Simulation summary

Task: estimate the PET-OMat-S (machine-learned potential) result for tetragonal Pb₃CdSe₄ [I4/mmm, No. 139] (I4mm order).
Answer: formation energy per atom -0.52 eV atom⁻¹

Q: What does r²SCAN+D3(BJ) give for rhombohedral molybdenum disulfide (+3% shear strain between [1-100] and [0001])?
A: The directional harmonic mean hole mass ⟨1/mh*⟩⁻¹ is 0.709 m₀, the energy difference ΔE with respect to the unstrained lattice is 0.992 meV atom⁻¹ and the τ is 0.622 GPa.
Measurements on unstrained MoS2 (2H, P63/mmc) find a hole mass of 0.8 m_e (in the basal plane, 20 K, ARPES).

Q: What does PBEsol give for monoclinic Y₄OTe₅ [C2/m, No. 12] (remark: without LO-TO splitting)?
A: The maximum zone-center phonon frequency (no LO-TO splitting) is 651 cm^-1.

Task: estimate the HSE06 result for tetragonal Cs₃MoO₈ [I4̄2m, No. 121].
Answer: net spin moment 0.08 Bohr magnetons per atom

Q: What does PET-OMat-S (machine-learned potential) give for tetragonal Nb₃W₄Mo [I4/mmm, No. 139] (I4/mmm order with 42% unlike pairs)?
A: The V/N is 16.8 A^3/atom.

Task: estimate the r2SCAN result for tetragonal VCo₂Pt [P4/mmm, No. 123] (remark: doubtful).
Answer: bulk modulus B0 196 GPa

Q: What does MACE-MPA-0 (machine-learned potential) give for cubic Cs₂NaCrF₆ [Fm3̄m, No. 225]?
A: The polycrystalline longitudinal elastic wave velocity vl is 3.764 km s⁻¹, the transverse elastic wave velocity in the polycrystal is 2.100 km s⁻¹ and the Debye temperature from elastic constants is 267.3 K.

Task: estimate the B1WC result for tetragonal Sr₂CrTaO₆ [P4/mbm, No. 127] (spins ferromagnetic).
Answer: net spin moment 0.30 Bohr magnetons per atom

Q: What does LC-ωPBE give for rhombohedral ZnAs₂Te [R3m, No. 160] (+0.5% biaxial strain in the (0001) plane)?
A: The calculated energy band gap is 4.69 eV.

Q: What does AM05 give for wurtzite CdO [P63mc]?
A: The V/N is 16.4 A^3/atom.
Experiment gives CdO (Fm-3m) a volume of 12.94 Å³/atom (diffraction).

Q: What does r2SCAN give for orthorhombic In₃Ga₅Sb₅As₃ [Pmm2, No. 25] (+1% biaxial strain in the (100) plane)?
A: The V/N is 29.2 A^3/atom.

Q: What does PBEsol give for rhombohedral rubidium lead trichloride [R3̄, No. 148] (+0.8% biaxial strain in the (11-20) plane)?
A: The V/N is 35.6 A^3/atom.